DFT results

TiCo2NiSi5 (P3m1) (-0.8% uniaxial strain parallel to [11-20]) was studied in r²SCAN, where its lattice constant a equals 3.814 angstrom, its c-axis length equals 9.432 angstrom, its crystal density equals 5.124 g cm⁻³, its mean NN distance equals 2.307 angstrom, its shortest Ni nearest-neighbour distance equals 2.319 angstrom and its longest center-to-vertex distance in the Ni coordination polyhedron equals 2.501 angstrom.
Cs2AuCuTe2 (C2/m) was studied in PET-OMat-S+D3(BJ) (machine-learned potential), where its formation energy equals -0.56 eV/atom.
Within MS-PBEl, Mg2Cd5STe6 (Cm) (remark: doubtful: it includes the strain energy of another functional's geometry) is found to have a formation energy of -0.61 eV/atom.
InGaAlN3 (I4mm) was studied in HSE06, where its calculated smallest valence-to-conduction band gap at the same k-point equals 2.702 eV.
orthorhombic cesium lead tribromide (+1% uniaxial strain parallel to [001]) was studied in r²SCAN, where its longest center-to-vertex distance in the Pb coordination polyhedron equals 3.248 angstrom and its average strain perpendicular to the loading direction equals -0.271 %.
Within r2SCAN+D3(BJ), NaTiSe4 (P21/c) ((010)-plane biaxial strain: +2%) is found to have a calculated smallest valence-to-conduction band gap at the same k-point of 1.202 eV.
Within r2SCAN+D3(BJ), carbon oxysulfide (R3m) (remark: without LO-TO splitting) is found to have a top zone-centre optical mode of 2055 cm^-1. Experiment gives COS (R3m) a highest zone-centre phonon of 2004 cm⁻¹ (film, 65 K, infrared transmission at normal incidence).
Within r2SCAN+D3(BJ), Sb6SeS5 (P1) (under 0.5 GPa pressure) is found to have a cell volume per atom of 26.7 Å³ per atom.